crystal	space group	system	functional	result	lab value
ZrMoN2	P-6m2, #187	+1% (0001) biaxial strain, out-of-plane dimension fixed	PET-OMAD-S (machine-learned potential)	lowest Γ-point phonon frequency excluding acoustic modes (imaginary reported as negative) 147.4 cm⁻¹	-
CuInSe2	P-4m2	-	GGA-PBEsol	lowest Γ-point phonon frequency excluding acoustic modes (imaginary reported as negative) 49.97 cm⁻¹	-
ordered Mg0.5Zn0.5Se	R3m, #160	uniaxially strained by +3% along [0001]	GGA-PBEsol	lowest Γ-point phonon frequency excluding acoustic modes (imaginary reported as negative) 54.54 cm⁻¹	-
Cd3Zn3S5Se	P3m1	-	PET-OMat-S (machine-learned potential)	lowest Γ-point phonon frequency excluding acoustic modes (imaginary reported as negative) 28.85 cm⁻¹	-
TaSi7C4Ge4	P3m1, #156	-	SevenNet-l3i5 (machine-learned potential)	lowest Γ-point phonon frequency excluding acoustic modes (imaginary reported as negative) 10.66 cm⁻¹	-
wurtzite AlP	P63mc	-	GGA-PBE	lowest Γ-point phonon frequency excluding acoustic modes (imaginary reported as negative) 105.2 cm⁻¹; direction-averaged optical dielectric constant 8.211	AlP (F-43m): electronic permittivity = 7.54
A15 V3Si	-	(111) biaxial strain, ε = +1%	r²SCAN	lowest Γ-point phonon frequency excluding acoustic modes (imaginary reported as negative) 116.1 cm⁻¹	-
Ga3Al3P5As	Pmm2, #25	-	PET-MAD-S 1.6 (machine-learned potential)	lowest Γ-point phonon frequency excluding acoustic modes (imaginary reported as negative) 69.19 cm⁻¹	-